Calculated properties

Task: estimate the r2SCAN result for BaNiN (Pbcm).
Answer: computed band gap 0.00 eV

Q: What does r2SCAN+rVV10 give for tetragonal KAg2TaS4 (I-42m, tetragonal)?
A: The computed band gap is 2.24 eV.

Q: What does HSE06 give for cubic LiCaH3 (Pm-3m, cubic)?
A: The computed band gap is 2.19 eV.

Q: What does r2SCAN+U give for monoclinic LiLa2MnO6 (P21/c, monoclinic)?
A: The computed band gap is 0.00 eV.

Q: What does HSE06 give for defect chalcopyrite mercury indium selenide?
A: The computed band gap is 1.47 eV.
Measurements on HgIn2Se4 (I-4) find a band gap of 1.45 eV.

Task: estimate the HSE06 result for orthorhombic Nb3Ru2CuSn3 (Imm2, orthorhombic).
Answer: computed band gap 0.67 eV

Task: estimate the DD-r2SCANH with spin-orbit coupling result for tetragonal CaBiO2Br (I4mm, tetragonal).
Answer: computed band gap 3.85 eV

Q: What does r2SCAN+rVV10 give for chalcopyrite InGaP2 (I-42d)?
A: The computed band gap is 1.64 eV.
Experimentally, Ga0.5In0.5P (alloy, F-43m) has a band gap of 1.85 eV (direct).